formula, space group, case, theory, remark, result, experimental value
thallium mercury telluride (Tl₂Hg₃Te₄), C2/c, after r2SCAN+rVV10 structural relaxation, DFT-HSE06, -, calculated band gap 1.29 eV, optical gap = 0.9 eV (at an unstated temperature)
chalcopyrite ZnSnAs2, I-42d, -, RPBE, -, calculated band gap 0.00 eV, "band gap = 0.73 eV (chalcopyrite, at Γ)"
NaClO3, P213, -, r2SCAN+D3, -, calculated smallest valence-to-conduction band separation at the same k-point 6.22 eV, -
SrSn2Se4, Fdd2, -, BEEF-vdW, it relaxed far from the starting structure, calculated band gap 1.34 eV, -